Calculated properties

formula	space group	case	theory	remark	result	experimental value
La2Ir3Ga	R-3m	-	GGA-PBEsol	-	phonon-limited resistivity at 300 K 34.7 μΩ cm	-
NaLi2Ta3O6	Cm	-	GAM	doubtful	mean electron mass 1.18 m_e	-
Ca2HgSSe2	Cmc21	-	PET-MAD-S 1.6 (machine-learned potential)	-	shear modulus (Hill average) 11.62 GPa; Young's modulus (Hill average) 31.89 GPa; Poisson's ratio (Hill average) 0.372; longitudinal speed of sound in a polycrystal 3.613 km/s; transverse speed of sound in a polycrystal 1.630 km/s; elastic Debye temperature 176.5 K	-
LiIBr2	P63/mmc	-	HSE	-	volume 31.9 Å³/atom	-
Ta5Rh	P4/mmm	(001) in-plane biaxial strain of +2%	HSE12	-	density of states within about 0.2 eV of the Fermi level 0.620 states/eV per atom; energy relative to the unstrained cell 13.63 meV/atom; mean in-plane stress, positive in tension 6.414 GPa	-
W3HfSe4Te4	Pmm2	-	r2SCAN+rVV10	without LO-TO splitting	top optical phonon 263 cm-1	-
ordered BaAs0.25P2.75	P1	-	TM	-	volume 24.8 Å³/atom	-
BeCd3HgTe5	P1	-	GGA-PBEsol	-	energy of formation -0.32 eV/atom	-
InTaO4	Pnc2	-	HSE	-	calculated smallest direct gap 5.180 eV	-
Ag2InGaTe4	I-4	under 4 GPa pressure	evGW@r2SCAN	-	calculated band gap 1.42 eV	AgGa0.5In0.5Te2 (alloy, I-42d): band gap 1.14 eV (film, optical absorption)
YTi2N3	I4/mmm	under 3 GPa pressure	rMS-RPBEl	-	volume 11.3 Å³/atom	-
W2IrPt	Cmmm	-	BEEF-vdW	-	density of states within about 0.2 eV of the Fermi level 0.610 states/eV per atom; Drude plasma energy (mean over directions) 6.042 eV; resistivity times mean free path, ρλ (mean over directions) 9.117 10⁻¹⁶ Ω m²	-
Be2Sn2BiSb3	C2	-	HSE	doubtful: it includes the strain energy of another functional's geometry	energy of formation 0.00 eV/atom	-
γ-InSe	R3m	-1.2% biaxial strain in the (0001) plane	rev-vdW-DF2	-	energy relative to the unstrained cell 2.166 meV/atom; mean in-plane stress, positive in tension -0.912 GPa	-
B5N4P	I-4	-	GLLB-SC	doubtful	mean electron mass 0.38 m_e	-
GaAlP2	R-3m	-	PET-OMAD-S (machine-learned potential)	without LO-TO splitting	top optical phonon 449 cm-1	-